First-principles data

Crystal; Space group; System; Functional; Remark; Result; lab value
orthorhombic BaCa2ZnO4; Cmmm, orthorhombic; -; DFT (PBEsol); -; "hole effective mass (harmonic mean over directions) 0.840 m₀; modulus of rigidity (Hill average) 30.49 GPa; VRH Young's modulus 82.98 GPa; maximum phonon frequency at Γ (simulation cell) 481.4 cm-1; isotropic Poisson ratio (VRH) 0.361; polycrystalline longitudinal elastic wave velocity vl 5.237 km/s"; -
hexagonal Ta5WN6; P-6, hexagonal; -; r²SCAN+SOC; -; cell volume per atom 11.3 A^3/atom; -
tetragonal Ti2Ni2Cu2InAl; P-4m2, tetragonal; -; r²SCAN+rVV10; -; ΔEf -0.40 eV/atom; -
Y2C3N6; C2/m; +2.4% biaxial strain in the (001) plane, other dimensions held; DFT (PBEsol); -; calculated band gap 2.42 eV; -
rhombohedral P2S3; R-3m, rhombohedral; -; HSE06+D3; -; calculated minimum vertical band gap 0.797 eV; -
RhNiP; F-43m; -; WC; without LO-TO splitting; highest-frequency Γ mode without LO–TO splitting 365 cm-1; -
Ti3Ga5; Pmmm; -; DFT (r2SCAN); without LO-TO splitting; highest-frequency Γ mode without LO–TO splitting 310 cm-1; -
rhombohedral CuSnAsTe; R3m, rhombohedral; -; TM; -; calculated band gap 0.00 eV; -
CsRbCd2P2; P4mm; +1.6% biaxial strain in the (001) plane, other dimensions held; rev-vdW-DF2; -; "E_strain 3.269 meV atom⁻¹; mean in-plane stress (negative in compression) 1.076 GPa"; -
trigonal RbYSnBr6; P312, trigonal; -; DFT (r2SCAN); -; ΔEf -1.82 eV/atom; -
monoclinic IrAgCu3; Cm, monoclinic; +2.4% equibiaxial strain in (001); DFT (r2SCAN); -; cell volume per atom 13.7 A^3/atom; -
orthorhombic CaBiO2I; Cmcm, orthorhombic; -; DFT (LDA); -; calculated band gap 2.68 eV; -
rhombohedral Ag2Ga2Se3Te; R3m, rhombohedral; -; HISS; -; calculated band gap 0.00 eV; -
cubic Al4N3P; P-43m, cubic; +2.25% equibiaxial strain in (001); DFT (PBEsol); -; "lowest optical phonon frequency at Γ (imaginary shown as negative) 228.7 cm-1; directionally averaged lattice thermal conductivity κL at 300 K 53.13 W/(m K); phonon thermal conductivity perpendicular to the c-axis at 300 K 54.17 W/(m K); κph ∥ c at 300 K 51.05 W/(m K); orientation-averaged phonon thermal conductivity at 300 K for isotopically pure material 53.14 W/(m K)"; -
tetragonal NbCuZn2; P4/mmm, tetragonal; -; hybrid DFT (HSE06); -; Debye temperature ΘD from the average sound velocity 381.3 K; -
Bi2Sb4O8Te; P-1; -; DFT (r2SCAN); -; effective mass of electrons 0.66 m₀; -
tetragonal LaNiAl; P4/nmm, tetragonal; -; PBEsol+DMFT; -; "largest lasting magnetic moment of any d shell in the paramagnetic regime 0.044 μ_B; max. d-shell μ_inst 0.985 μ_B; quasiparticle mass enhancement 1.080"; -
chalcopyrite AuInS2; -; keeping the AgInS2 lattice; DFT (r2SCAN); -; lowest optical phonon frequency at Γ (imaginary shown as negative) -47.68 cm-1; -
CoVO3; Cmcm; -; DFT (PBEsol); doubtful; cell volume per atom 13.3 A^3/atom; -
rhombohedral Au3VSSe3; R3m, rhombohedral; -; DFT (PBEsol); -; ΔEf -0.24 eV/atom; -
ZrTiPt; I4mm; -; hybrid DFT (HSE06); -; calculated band gap 0.00 eV; -
orthorhombic LaYCo; Immm, orthorhombic; 6 GPa; DFT (r2SCAN); without LO-TO splitting; highest-frequency Γ mode without LO–TO splitting 202 cm-1; -
tetragonal Co3NiSi2; P-4m2, tetragonal; -; DFT (PBEsol); -; calculated band gap 0.00 eV; -
trigonal LiRuF6; P312, trigonal; -1.2% equibiaxial strain in (0001); DFT (PBEsol); -; cell volume per atom 11.9 A^3/atom; -
trigonal CoNiSn2; P-3m1, trigonal; -; HSE03+SOC; -; cell volume per atom 16.7 A^3/atom; -
tetragonal Na3BiS4; I-42m, tetragonal; -; r²SCAN+SOC; -; cell volume per atom 29.7 A^3/atom; -
orthorhombic Ta2O5; Cmmm, orthorhombic; 6 GPa; hybrid DFT (HSE06); -; cell volume per atom 13.4 A^3/atom; Ta2O5 (Pmmm) at ambient pressure: volume 12.73 Å³/atom (diffraction)
monoclinic Sn4S7Te; Pm, monoclinic; -; PET-MAD-S 1.6 (machine-learned potential); doubtful: it includes the strain energy of another functional's geometry; ΔEf -0.45 eV/atom; -
cubic CaYCuAg; F-43m, cubic; -; TPSS; -; ΔEf -0.14 eV/atom; -
monoclinic NbAs2; C2/m, monoclinic; -; PET-OMat-S+D3(BJ) (machine-learned potential); -; lowest optical phonon frequency at Γ (imaginary shown as negative) 127.2 cm-1; -
orthorhombic Pd5Li; Cmmm, orthorhombic; -; DFT (PBEsol); -; cell volume per atom 14.1 A^3/atom; -
monoclinic Al3BN2P2; Pm, monoclinic; -; DFT (PBEsol); -; ΔEf -0.72 eV/atom; -